crystal  symmetry  case  functional  remark  result  expt.
ScPt2In2  P-3m1  -  r2SCAN+rVV10  -  average surface energy γ_avg of the Wulff particle 1.45 J m⁻²; fractional area of the dominant set of symmetry-equivalent faces on the Wulff polyhedron 19 %; Wulff shape flatness 1.1; crystal elongation from the Wulff construction 1; particle sphericity from the Wulff construction 0.94; energy of formation for a particle 5 nanometres in size -0.670 eV per atom  -
Ti3O  P312  -  r²SCAN  -  magnetic moment 0.00 Bohr magnetons per atom  -
Ca3Rh4Ga4  I-43m  compare: mixture  LDA against the same mixture relaxed again  -  E(compound) − E(competing-phase mixture) in DFT-LDA 35 meV per atom  -
Hg3OCl4  P213  -  DD-r2SCANH with spin-orbit coupling  -  calculated band gap 3.68 eV  -
ZrGeSi  Cmcm  (130)-oriented surface  r²SCAN  -  work function 4.19 eV  -
SrGa4  I4/mmm  -  r²SCAN  -  cell volume per atom 21.0 A^3/atom  volume = 21.19 Å³/atom (diffraction)
Sc8ZrN6  R-3  (0001)-oriented surface  r²SCAN  -  γ_surf 1.58 J m⁻²  -
BaZnBi2  I4/mmm  (100) surface  PBEsol  -  γ_surf 0.50 J m⁻²  -
PrBO3  Pnma  -  r²SCAN  4f moments left out  magnetic moment 0.00 Bohr magnetons per atom  -
LaNi3B  Imma  -  r²SCAN  -  heat of formation -0.43 eV per atom  -
LaRuSb2  P4/nmm  -  HSE06  -  calculated band gap 0.00 eV  -
FeNiPt2  P4/mmm  -  r2SCAN, with faces that a learned potential relaxed and DFT didn't  -  5 nm particle formation energy from slabs optimized with a machine learning potential rather than DFT -0.043 eV per atom  -
pyrochlore Hg2Ni2OF6  -  -  r2SCAN+rVV10  -  magnetic moment 0.00 Bohr magnetons per atom  -
Hg2SnSiP4  I-4  (211) surface  r2SCAN+rVV10  -  γ_surf 0.78 J m⁻²  -
AgZnGaTe3  I-42d  (110)-oriented surface  r²SCAN  -  γ_surf 0.28 J m⁻²  -
ScPt2Si  Cmcm  (110) surface  r2SCAN+rVV10  -  γ_surf 2.10 J m⁻²  -
Fe8Co  I4/mmm  (301)-oriented surface  r²SCAN  -  work function 4.91 eV  -
KBiP2S6  P2_1  -  HSE06  -  calculated minimum direct band gap 3.14 eV; calculated energy gap including spin-orbit interaction 2.29 eV  optical gap = 2.3 eV (give or take 0.1, at room temperature, by diffuse reflectance, on a powder), band gap = 2.3 eV (powder, 295 K, UV-vis diffuse reflectance)
Cu2SnBr6  P2_1/c  -  r2SCAN+rVV10  -  shear elastic modulus 7 GPa; elastic modulus 19 GPa  -
kieserite-type CoSO4·H2O  -  -  r2SCAN+U  -  maximum on-site magnetic moment 2.63 μB; spontaneous magnetization 0.00 T; lowest energy among non-FM spin configurations, referenced to FM -6 meV per magnetic atom  -
Zr8O2N3  C2/m  -  r²SCAN  -  heat of formation -1.74 eV per atom  -
Cu3Nb2O8  P-1  neutral missing O atom (v_O)  r²SCAN  -  change in net magnetic moment per vacancy 2 μB  -
SrMgP2O7  P2_1/c  -  r²SCAN  -  mass density 3.39 g/cm³; energy above the convex hull of competing phases 0 meV per atom; energy of cohesion 5.65 eV per atom  -
SnTe  Pnma  -  rev-vdW-DF2  -  magnetic moment 0.00 Bohr magnetons per atom  -
Sr3Se2O9  P6_3/mmc  -  r²SCAN  -  cell volume per atom 12.5 A^3/atom  -
ScRhSi  Pnma  (001)-oriented surface  r²SCAN  -  work function 2.95 eV  -
CeFe2Si2  I4/mmm  -  r²SCAN  -  bulk modulus 116 GPa  -
Ti2Sn  P-62m  (30-32)-oriented surface  r²SCAN  -  work function 4.05 eV  -
SrTiN2  P4/nmm  neutral missing N atom (v_N)  r2SCAN with the RPA's correction  -  formation energy of a neutral N vacancy including the random phase approximation correction 2.79 eV  -
ZrTaCu  P4/nmm  interstitial N (N_i)  r²SCAN  -  interstitial nitrogen binding energy 3.25 eV; relaxation volume of one N interstitial 7.6 Å^3; M_tot(host cell + one N atom) − M_tot(host cell) 0.00 μB  -
Hf2AuAl3  R-3m  -  r²SCAN  -  bulk modulus 142 GPa  -
rhombohedral C60 polymer (C)  R-3m  -  evGW0 from r2SCAN  -  evGW0 direct band gap 1.93 eV  C (diamond, Fd-3m): smallest direct gap = 7.3 eV (Γ25'v to Γ15c)